DFT results

AlSiTe3 [P-31m] by optB88-vdW -> volume 29.7 Å³ per atom
Zr₈O₂N₃ [C2/m, no. 12] by DFT (r2SCAN) -> volume 14.8 Å³ per atom
NiSnF6 [R-3] by r²SCAN+U -> volume 12.9 Å³ per atom [experiment: volume = 13.18 Å³/atom (diffraction)]
NiSbAs [P2₁3, no. 198] by r²SCAN+rVV10 -> volume 17.9 Å³ per atom
Mo3Si4 [I4/mmm] by DFT (r2SCAN) -> volume 13.7 Å³ per atom
Pr₃Pd₄Ge₄ [Immm, no. 71] by DFT (r2SCAN) -> volume 20.9 Å³ per atom
MgTaOs₂ [Fm3̄m, no. 225] by DFT (r2SCAN) -> volume 15.3 Å³ per atom
Ti₅VC₆ [C2/m, no. 12] by DFT (r2SCAN) -> volume 9.9 Å³ per atom
Nb₄Ru [R3̄m, no. 166] by DFT (r2SCAN) -> volume 17.0 Å³ per atom
Pr₄Re₆O₁₉ [I23, no. 197] by DFT (r2SCAN) -> volume 12.6 Å³ per atom
CuMn₂Te₄ [Fd3̄m, no. 227] by DFT (r2SCAN) -> volume 25.8 Å³ per atom
SbTeSe₄ [P2/m, no. 10] by vdW-DF-cx -> volume 26.2 Å³ per atom